DFT results

Calculations on In3AlN3Sb (Pmm2) with PET-OMat-S (machine-learned potential) yield an average volume per atom of 18.5 A^3/atom.
With DFT (PBEsol), we obtain for WMoSn (I4/mmm) (-1% equibiaxial strain in (001)) an average volume per atom of 18.2 A^3/atom.
With SCAN, we obtain for CdIr₂Sn₂ (P3̄m1) an average volume per atom of 19.0 A^3/atom.
With PET-OMat-S (machine-learned potential), we obtain for CdCN₂ (I4̄2d) an average volume per atom of 17.5 A^3/atom. In experiments on CdCN2 (R-3m), the volume is 13.10 Å³/atom (diffraction).
With BLYP, we obtain for Ba₂TaO₄ (I4/mmm) (under 2 GPa) an average volume per atom of 16.6 A^3/atom.
With DFT-LDA, we obtain for Y₄RuNi (I422) an average volume per atom of 22.3 A^3/atom.
Calculations on AgIn2 (Fm-3m) with DFT (PBEsol) yield an average volume per atom of 23.6 A^3/atom. Experimentally, AgIn2 (I4/mcm) has a volume of 22.17 Å³/atom (diffraction).
With PET-MAD-S 1.6 (machine-learned potential), we obtain for Sr₂PdLiN (P4/mmm) an average volume per atom of 21.4 A^3/atom.
With DFT (PBEsol), we obtain for Ba₄MgCdBi₄ (Cm) an average volume per atom of 38.7 A^3/atom.
Calculations on YMoN₃ (Ama2) (+1.5% equibiaxial strain in (010)) with PET-OMat-S (machine-learned potential) yield an average volume per atom of 15.0 A^3/atom.
Calculations on Mg₂NiCu₃ (R3̄m) with PET-OMat-S (machine-learned potential) yield an average volume per atom of 14.0 A^3/atom.
Calculations on TiAl3 (Pmmm) with PET-OMAD-S (machine-learned potential) yield an average volume per atom of 15.9 A^3/atom.